Simulation summary

Q: What does r2SCAN give for Pb<sub>4</sub>HfNbTi<sub>2</sub>O<sub>12</sub> [Amm2]?
A: The enthalpy of formation is -2.50 eV/atom.

Task: estimate the LDA result for ordered PbS<sub>0.5</sub>Se<sub>0.5</sub> [R-3m] (remark: doubtful: it includes the strain energy of another functional's geometry).
Answer: enthalpy of formation -0.59 eV/atom

Q: What does PBEsol give for C3Si7 [Imm2] (remark: doubtful: it includes the strain energy of another functional's geometry)?
A: The enthalpy of formation is 0.09 eV/atom.

Q: What does PW91 give for ordered Si<sub>0.5</sub>Sn<sub>0.25</sub>Ge<sub>0.25</sub> [P31m] (remark: doubtful: it includes the strain energy of another functional's geometry)?
A: The enthalpy of formation is 0.10 eV/atom.

Q: What does LDA give for ordered Cd<sub>0.25</sub>Hg<sub>0.25</sub>Zn<sub>0.5</sub>S [Pm]?
A: The enthalpy of formation is -0.67 eV/atom.

Q: What does RPBE give for NiAgCu<sub>4</sub> [Cm]?
A: The enthalpy of formation is 0.10 eV/atom.

Q: What does PBE+D3(BJ) give for ordered W<sub>0.5</sub>Mo<sub>0.5</sub>Te<sub>2</sub> [P2<sub>1</sub>/m]?
A: The enthalpy of formation is -0.18 eV/atom.

Q: What does SevenNet-0 (machine-learned potential) give for Li<sub>4</sub>Na<sub>3</sub>AgS<sub>4</sub> [P-43m]?
A: The enthalpy of formation is -1.02 eV/atom.

Q: What does PBEsol give for MoFeP [Pnma]?
A: The enthalpy of formation is -0.73 eV/atom.

Task: estimate the PBEsol result for CuMgS<sub>2</sub> [C2/m].
Answer: enthalpy of formation -0.73 eV/atom

Task: estimate the MACE-MPA-0 (machine-learned potential) result for Cs<sub>3</sub>BrI<sub>2</sub> [Cmmm].
Answer: enthalpy of formation -1.72 eV/atom

Q: What does SevenNet-l3i5 (machine-learned potential) give for ordered PbGeS<sub>0.5</sub>Se<sub>0.5</sub>Te [Pmm2]?
A: The enthalpy of formation is -0.27 eV/atom.

Task: estimate the PET-MAD-S 1.6 (machine-learned potential) result for rock-salt titanium nitride [Fm-3m].
Answer: enthalpy of formation -1.99 eV/atom
Experimentally, it has a formation enthalpy of -337.9 kJ/mol (B1, 298.15 K).

Q: What does optB86b-vdW give for a freestanding sheet of ordered ZrSe<sub>1.5</sub>S<sub>0.5</sub> [Cm] (1 layer) (remark: doubtful: it includes the strain energy of another functional's geometry)?
A: The enthalpy of formation is -1.37 eV/atom.

Task: estimate the SevenNet-l3i5 (machine-learned potential) result for Fe5Ni [Cmmm].
Answer: enthalpy of formation -0.01 eV/atom

Q: What does MACE-MPA-0+D3(BJ) (machine-learned potential) give for a sheet of Sb2SSeTe [R3m] (1 layer)?
A: The enthalpy of formation is -0.16 eV/atom.

Q: What does PBE give for Ta<sub>2</sub>Nb<sub>4</sub>CN<sub>2</sub> [C2]?
A: The enthalpy of formation is -0.84 eV/atom.

Task: estimate the WC result for Ca<sub>2</sub>In [Pnma] (remark: doubtful: it includes the strain energy of another functional's geometry).
Answer: enthalpy of formation -0.44 eV/atom

Q: What does MACE-MPA-0+D3(BJ) (machine-learned potential) give for LiSbSe<sub>2</sub> [P4/nmm]?
A: The enthalpy of formation is -0.66 eV/atom.

Task: estimate the rev-vdW-DF2 result for a freestanding sheet of ordered WS<sub>0.5</sub>SeTe<sub>0.5</sub> [Cm] (1 layer).
Answer: enthalpy of formation -0.43 eV/atom

Q: What does r2SCAN give for LiCrPBr [P3m1] (remark: doubtful: it includes the strain energy of another functional's geometry)?
A: The enthalpy of formation is -0.86 eV/atom.

Task: estimate the PBEsol result for ordered Sc<sub>0.75</sub>Ga<sub>0.25</sub>N [Pm-3m].
Answer: enthalpy of formation -1.56 eV/atom

Task: estimate the PBE result for PdAu<sub>3</sub> [Fm-3m].
Answer: enthalpy of formation -0.05 eV/atom
As measured, PdAu3 (alloy, Fm-3m) has a formation enthalpy of -32 kJ/mol (298 K, direct reaction calorimetry).

Task: estimate the TPSS result for Hf<sub>2</sub>ZrS<sub>6</sub> [C2/m] (remark: doubtful: it includes the strain energy of another functional's geometry).
Answer: enthalpy of formation -1.59 eV/atom